{"compound": "InGaAlSb3", "space_group": "P3m1", "method": "DFT-PBE", "remark": "doubtful", "shear modulus (Hill average) [GPa]": 20.92, "Young's modulus (Hill average) [GPa]": 53.98, "elastic constant C11 [GPa]": 70.84, "elastic constant C12 [GPa]": 35.33, "elastic constant C13 [GPa]": 21.55, "elastic constant C33 [GPa]": 87.05}
{"compound": "cubic TiPbO3", "space_group": "Pm-3m", "method": "DFT-r2SCAN", "shear modulus (Hill average) [GPa]": 103.5, "Young's modulus (Hill average) [GPa]": 263.2, "elastic constant C11 [GPa]": 320.9, "elastic constant C12 [GPa]": 128.4, "elastic constant C44 [GPa]": 108.6, "experimental value": "C11 234 GPa (cubic paraelectric, 783 K), C44 62 GPa (cubic paraelectric, 783 K); TiPbO3 (P4mm): Young's modulus 81 GPa (298 K)"}
{"compound": "In8CuAu", "space_group": "C222", "method": "PET-OMat-S (machine-learned potential)", "shear modulus (Hill average) [GPa]": 9.27, "Young's modulus (Hill average) [GPa]": 25.87}
{"compound": "wurtzite AlN", "space_group": "P63mc", "method": "DFT-PBEsol", "shear modulus (Hill average) [GPa]": 119.8, "Young's modulus (Hill average) [GPa]": 300.1, "elastic constant C11 [GPa]": 381.3, "elastic constant C12 [GPa]": 137.7, "elastic constant C13 [GPa]": 107.4, "experimental value": "shear modulus 131 GPa, Young's modulus 310 GPa (ceramic, 99.8% pure), C11 410 GPa, C12 140 GPa (hexagonal, single crystal, extracted by fitting measured SAW data, surface acoustic wave velocities), C13 100 GPa (wurtzite, 300 K)"}
{"compound": "GaCu2ScO4", "space_group": "P-3m1", "method": "MACE-MPA-0+D3(BJ) (machine-learned potential)", "shear modulus (Hill average) [GPa]": 42.07, "Young's modulus (Hill average) [GPa]": 114.0, "elastic constant C11 [GPa]": 181.6, "elastic constant C12 [GPa]": 71.65, "elastic constant C13 [GPa]": 93.14, "elastic constant C33 [GPa]": 368.0}
{"compound": "cuprite (Cu2O)", "method": "DFT-PBE", "shear modulus (Hill average) [GPa]": 8.06, "Young's modulus (Hill average) [GPa]": 23.60, "elastic constant C44 [GPa]": 7.46, "transverse speed of sound in a polycrystal [km/s]": 1.165, "elastic Debye temperature [K]": 166.9, "experimental value": "shear modulus 10.3 GPa (Cu2O type, 293 K, Hill average from single-crystal elastic constants, ultrasonic pulse), Young's modulus 30.12 GPa (cuprite, 293 K), C44 12.14 GPa (293 K, ultrasonic pulse echo), Debye temperature 188 K"}
{"compound": "Al8GaInP10", "space_group": "Cm", "method": "PET-MAD-S 1.6 (machine-learned potential)", "shear modulus (Hill average) [GPa]": 45.42, "Young's modulus (Hill average) [GPa]": 114.1, "Poisson's ratio (Hill average)": 0.256, "Vickers hardness (empirical estimate) [GPa]": 6.859, "longitudinal speed of sound in a polycrystal [km/s]": 7.020, "transverse speed of sound in a polycrystal [km/s]": 4.019}
{"compound": "Ga2PAs", "space_group": "Pmn21", "method": "GFN1-xTB (tight binding)", "shear modulus (Hill average) [GPa]": 32.44, "Young's modulus (Hill average) [GPa]": 83.04, "Poisson's ratio (Hill average)": 0.280, "Vickers hardness (empirical estimate) [GPa]": 4.898, "longitudinal speed of sound in a polycrystal [km/s]": 4.919, "transverse speed of sound in a polycrystal [km/s]": 2.719}
{"compound": "Ni4MnCo2Ru", "space_group": "P-4m2", "method": "PET-OMat-S (machine-learned potential)", "shear modulus (Hill average) [GPa]": 83.24, "Young's modulus (Hill average) [GPa]": 214.3, "elastic constant C11 [GPa]": 233.0, "elastic constant C12 [GPa]": 132.0, "elastic constant C13 [GPa]": 139.9, "elastic constant C33 [GPa]": 222.0}
{"compound": "TiNbSrBaO6", "space_group": "Pmmm", "method": "MACE-MPA-0 (machine-learned potential)", "shear modulus (Hill average) [GPa]": 86.74, "Young's modulus (Hill average) [GPa]": 220.7, "Poisson's ratio (Hill average)": 0.272, "longitudinal speed of sound in a polycrystal [km/s]": 6.951, "transverse speed of sound in a polycrystal [km/s]": 3.889, "elastic Debye temperature [K]": 543.0}
{"compound": "ZnCdO2", "space_group": "P3m1", "method": "DFT-r2SCAN", "shear modulus (Hill average) [GPa]": 24.86, "Young's modulus (Hill average) [GPa]": 69.76, "energy relative to the R3m structure [meV/atom]": -8.08, "Poisson's ratio (Hill average)": 0.403, "longitudinal speed of sound in a polycrystal [km/s]": 4.948}
{"compound": "Ti2FeTe3Se", "space_group": "Cm", "method": "PET-OMat-S (machine-learned potential)", "shear modulus (Hill average) [GPa]": 32.01, "Young's modulus (Hill average) [GPa]": 75.86}
{"compound": "alpha-SnS", "space_group": "Pnma", "method": "DFT (LDA)", "shear modulus (Hill average) [GPa]": 26.90, "Young's modulus (Hill average) [GPa]": 67.20, "Poisson's ratio (Hill average)": 0.249, "experimental value": "shear modulus 23.1 GPa (at room temperature, from the speeds of sound, on a sintered polycrystal), Young's modulus 39.6 GPa (ultrasonic pulse echo), Poisson's ratio 0.37 (ultrasonic pulse echo)"}
{"compound": "HfSi5N8", "space_group": "F-43m", "method": "PET-OMAD-S (machine-learned potential)", "shear modulus (Hill average) [GPa]": 131.0, "Young's modulus (Hill average) [GPa]": 340.6, "elastic constant C11 [GPa]": 384.1, "elastic constant C12 [GPa]": 234.2, "elastic constant C44 [GPa]": 190.3}
{"compound": "W2TaSi6", "space_group": "C2/m", "method": "PET-OMat-S (machine-learned potential)", "shear modulus (Hill average) [GPa]": 150.5, "Young's modulus (Hill average) [GPa]": 361.6}
{"compound": "Al2Ta3Hf3C4", "space_group": "P3m1", "method": "MACE-MPA-0 (machine-learned potential)", "shear modulus (Hill average) [GPa]": 118.3, "Young's modulus (Hill average) [GPa]": 293.6, "elastic constant C11 [GPa]": 378.6, "elastic constant C12 [GPa]": 112.1, "elastic constant C13 [GPa]": 110.5, "elastic constant C33 [GPa]": 288.6}
{"compound": "BaAg2O2", "space_group": "P-3m1", "method": "SevenNet-0 (machine-learned potential)", "remark": "doubtful: it relaxed to a cell whose proportions differ from the given one's by over 8%", "shear modulus (Hill average) [GPa]": 8.43, "Young's modulus (Hill average) [GPa]": 24.31, "elastic constant C11 [GPa]": 109.2, "elastic constant C12 [GPa]": 68.22, "elastic constant C13 [GPa]": 71.78, "elastic constant C33 [GPa]": 65.23}
{"compound": "Si", "space_group": "C2/m", "method": "PET-OMAD-S (machine-learned potential)", "shear modulus (Hill average) [GPa]": 47.42, "Young's modulus (Hill average) [GPa]": 119.1, "Poisson's ratio (Hill average)": 0.256, "Vickers hardness (empirical estimate) [GPa]": 7.160, "longitudinal speed of sound in a polycrystal [km/s]": 8.032, "transverse speed of sound in a polycrystal [km/s]": 4.601, "experimental value": "Si (Fd-3m): Poisson's ratio 0.23 (polycrystal), microindentation hardness 1150 kgf/mm², longitudinal speed of sound 9 km/s (293 K), transverse speed of sound 5.35 km/s (298 K, isotropic average from elastic moduli); Si (phase not stated): shear modulus 66.5 GPa (isotropic average), Young's modulus 170 GPa (polycrystal, 298 K, polysilicon, uncertainty 10 GPa)"}
{"compound": "ZrSiO4", "space_group": "F-43m", "method": "MACE-MPA-0 (machine-learned potential)", "shear modulus (Hill average) [GPa]": 15.52, "Young's modulus (Hill average) [GPa]": 44.27, "experimental value": "ZrSiO4 (phase not stated): shear modulus 109 GPa (isotropic average); ZrSiO4 (zircon, I41/amd): Young's modulus 210 GPa (ceramic, sintered, 5-15% porosity)"}
{"compound": "Zr2HfCN2", "space_group": "P-3m1", "method": "MACE-MPA-0 (machine-learned potential)", "shear modulus (Hill average) [GPa]": 159.8, "Young's modulus (Hill average) [GPa]": 397.9, "elastic constant C11 [GPa]": 473.3, "elastic constant C12 [GPa]": 158.3, "elastic constant C13 [GPa]": 161.4, "elastic constant C33 [GPa]": 431.9}
{"compound": "Zr2HfS6", "space_group": "P-3m1", "method": "MACE-MPA-0 (machine-learned potential)", "shear modulus (Hill average) [GPa]": 58.34, "Young's modulus (Hill average) [GPa]": 142.2, "elastic constant C11 [GPa]": 271.6, "elastic constant C12 [GPa]": 50.11, "elastic constant C13 [GPa]": 8.10, "elastic constant C33 [GPa]": 137.8}
{"compound": "Ti2SnBaO6", "space_group": "P4/mmm", "method": "DFT-PBEsol", "shear modulus (Hill average) [GPa]": 97.15, "Young's modulus (Hill average) [GPa]": 248.0, "elastic constant C11 [GPa]": 312.4, "elastic constant C12 [GPa]": 123.8, "elastic constant C13 [GPa]": 117.2}
{"compound": "Sn2GeSiO8", "space_group": "C2/m", "method": "SevenNet-0 (machine-learned potential)", "shear modulus (Hill average) [GPa]": 107.9, "Young's modulus (Hill average) [GPa]": 277.5, "Poisson's ratio (Hill average)": 0.286, "longitudinal speed of sound in a polycrystal [km/s]": 7.719, "transverse speed of sound in a polycrystal [km/s]": 4.228, "elastic Debye temperature [K]": 637.2}
{"compound": "A15 Cr3Si", "method": "PET-OMat-S (machine-learned potential)", "shear modulus (Hill average) [GPa]": 144.7, "Young's modulus (Hill average) [GPa]": 360.5, "elastic constant C11 [GPa]": 436.2, "elastic constant C12 [GPa]": 136.9, "elastic constant C44 [GPa]": 141.4, "Poisson's ratio (Hill average)": 0.246, "experimental value": "shear modulus 137 GPa, Young's modulus 351 GPa, C11 416 GPa, C12 98.7 GPa, C44 129 GPa, Poisson's ratio 0.286"}
{"compound": "NbCo2Ti", "space_group": "P4/mmm", "method": "PET-OMat-S (machine-learned potential)", "shear modulus (Hill average) [GPa]": 62.12, "Young's modulus (Hill average) [GPa]": 167.2, "elastic constant C11 [GPa]": 262.2, "elastic constant C12 [GPa]": 127.0, "elastic constant C13 [GPa]": 143.2, "elastic constant C33 [GPa]": 275.6}
{"compound": "FeLaBa2O6", "space_group": "Fm-3m", "method": "PET-OMat-S (machine-learned potential)", "shear modulus (Hill average) [GPa]": 51.73, "Young's modulus (Hill average) [GPa]": 132.4, "Poisson's ratio (Hill average)": 0.280, "longitudinal speed of sound in a polycrystal [km/s]": 5.257, "transverse speed of sound in a polycrystal [km/s]": 2.908, "elastic Debye temperature [K]": 388.1}
{"compound": "InAl2N3", "space_group": "Immm", "method": "DFT-PBEsol", "shear modulus (Hill average) [GPa]": 144.9, "Young's modulus (Hill average) [GPa]": 358.0, "Poisson's ratio (Hill average)": 0.235, "longitudinal speed of sound in a polycrystal [km/s]": 8.400, "transverse speed of sound in a polycrystal [km/s]": 4.943}
{"compound": "monoclinic InSe", "space_group": "C2/m", "method": "PBE+D3", "remark": "doubtful: it relaxed to a cell whose proportions differ from the given one's by over 8%", "shear modulus (Hill average) [GPa]": 17.04, "Young's modulus (Hill average) [GPa]": 42.71, "Poisson's ratio (Hill average)": 0.253}
{"compound": "W4HfC5", "space_group": "P-6m2", "method": "MACE-MPA-0 (machine-learned potential)", "shear modulus (Hill average) [GPa]": 190.8, "Young's modulus (Hill average) [GPa]": 494.8, "elastic constant C11 [GPa]": 699.2, "elastic constant C12 [GPa]": 251.4, "elastic constant C13 [GPa]": 248.4, "elastic constant C33 [GPa]": 757.9}
{"compound": "Sc2AsN", "space_group": "Cm", "method": "PET-OMAD-S (machine-learned potential)", "shear modulus (Hill average) [GPa]": 22.24, "Young's modulus (Hill average) [GPa]": 61.73, "Poisson's ratio (Hill average)": 0.388, "longitudinal speed of sound in a polycrystal [km/s]": 5.560, "transverse speed of sound in a polycrystal [km/s]": 2.381, "elastic Debye temperature [K]": 300.6}
{"compound": "SnGe", "space_group": "F-43m", "method": "revTPSS", "shear modulus (Hill average) [GPa]": 29.62, "Young's modulus (Hill average) [GPa]": 74.58, "elastic constant C11 [GPa]": 80.17, "elastic constant C12 [GPa]": 37.26, "elastic constant C44 [GPa]": 36.77}
{"compound": "ZrCoO3", "space_group": "R3c", "method": "SevenNet-0 (machine-learned potential)", "shear modulus (Hill average) [GPa]": 50.00, "Young's modulus (Hill average) [GPa]": 134.6, "elastic constant C11 [GPa]": 219.2, "elastic constant C12 [GPa]": 124.2, "elastic constant C13 [GPa]": 111.3, "elastic constant C33 [GPa]": 186.2}